{"formula": "ordered Hf0.5Ti0.5NiSi", "sg": "Amm2", "xc": "DFT (PBEsol)", "cell volume per atom [Å³ per atom]": 14.2}
{"formula": "W3S2Se4", "sg": "P3m1", "xc": "rev-vdW-DF2", "cell volume per atom [Å³ per atom]": 20.3}
{"formula": "MnNi5Pd2", "sg": "I4/mmm", "xc": "DFT (PBEsol)", "cell volume per atom [Å³ per atom]": 11.7}
{"formula": "simple cubic barium bismuth oxide", "case": "at 1.5 GPa", "xc": "DFT (PBEsol)", "cell volume per atom [Å³ per atom]": 16.4, "observed": "BaBiO3 (C2/m) at ambient pressure: volume = 16.51 Å³/atom (diffraction)"}